Formula & Symmetry & Functional & Remark & Result & experiment \\
\hline
Rb2SnBr4Cl2 & I4/mmm & DFT-PBEsol & - & one-third of the trace of the high-frequency dielectric tensor 3.378; polarization-averaged long-wavelength refractive index 1.838 & - \\
BaSrTi$_2$O$_6$ & No. 38 & DFT-PBE & - & one-third of the trace of the high-frequency dielectric tensor 5.888; polarization-averaged long-wavelength refractive index 2.426 & Ba0.5Sr0.5TiO3 (alloy, Pm-3m): electronic permittivity 5.48 (298 K, square of refractive index, film deposited at 50% OMR, refractive index squared), refractive index 1.97 (film, at 800 nm) \\
BaSrF$_2$Cl$_2$ & No. 74 & DFT-PBE & - & one-third of the trace of the high-frequency dielectric tensor 2.895; polarization-averaged long-wavelength refractive index 1.702 & - \\
alpha-CsCl & - & DFT-PBEsol & - & one-third of the trace of the high-frequency dielectric tensor 2.974; polarization-averaged long-wavelength refractive index 1.725; birefringence Δn (n$_e$ − n$_o$) 0.000 & electronic permittivity 2.6, refractive index 1.712 (cubic, single crystal, at 300 nm, 298 K) \\
Y$_2$O$_2$Se & No. 139 & DFT-PBEsol & - & one-third of the trace of the high-frequency dielectric tensor 6.309; polarization-averaged long-wavelength refractive index 2.512; birefringence Δn (n$_e$ − n$_o$) -0.298 & - \\
Sr$_4$SeS$_3$ & No. 221 & DFT-PBE & - & one-third of the trace of the high-frequency dielectric tensor 4.784; polarization-averaged long-wavelength refractive index 2.187; birefringence Δn (n$_e$ − n$_o$) 0.000 & - \\
Li$_4$SeS & No. 123 & DFT-PBEsol & - & one-third of the trace of the high-frequency dielectric tensor 4.182; polarization-averaged long-wavelength refractive index 2.045; birefringence Δn (n$_e$ − n$_o$) 0.000 & - \\
ScInN$_2$ & No. 156 & DFT-PBE & - & one-third of the trace of the high-frequency dielectric tensor 6.821 & - \\
zinc-blende ScN & - & DFT-PBEsol & - & one-third of the trace of the high-frequency dielectric tensor 6.690; polarization-averaged long-wavelength refractive index 2.586; birefringence Δn (n$_e$ − n$_o$) 0.000 & ScN (Fm-3m): electronic permittivity 8.3 (film, spectroscopic ellipsometry), refractive index 2.46 \\
Sc$_3$In$_2$GaN$_6$ & No. 146 & DFT-PBE & - & one-third of the trace of the high-frequency dielectric tensor 6.894; polarization-averaged long-wavelength refractive index 2.626 & - \\
BaSeS & No. 9 & DFT-PBE & doubtful & one-third of the trace of the high-frequency dielectric tensor 6.000; polarization-averaged long-wavelength refractive index 2.450 & - \\
Rb$_2$KTaO$_8$ & No. 121 & DFT-PBEsol & - & one-third of the trace of the high-frequency dielectric tensor 2.773; polarization-averaged long-wavelength refractive index 1.665; birefringence Δn (n$_e$ − n$_o$) 0.000 & - \\
Pb$_3$Zr$_2$TiO$_9$ & No. 156 & DFT-PBE & - & one-third of the trace of the high-frequency dielectric tensor 6.415; polarization-averaged long-wavelength refractive index 2.533; birefringence Δn (n$_e$ − n$_o$) -0.103 & - \\
monoclinic KH$_2$N & No. 11 & DFT-PBE & - & one-third of the trace of the high-frequency dielectric tensor 2.648; polarization-averaged long-wavelength refractive index 1.627 & - \\
Sr$_2$ZrTiO$_6$ & No. 225 & DFT-PBEsol & - & one-third of the trace of the high-frequency dielectric tensor 5.347; polarization-averaged long-wavelength refractive index 2.312; birefringence Δn (n$_e$ − n$_o$) 0.000 & - \\
Li$_2$TaNbO$_6$ & No. 146 & DFT-PBE & - & one-third of the trace of the high-frequency dielectric tensor 5.220; polarization-averaged long-wavelength refractive index 2.285; birefringence Δn (n$_e$ − n$_o$) -0.015 & - \\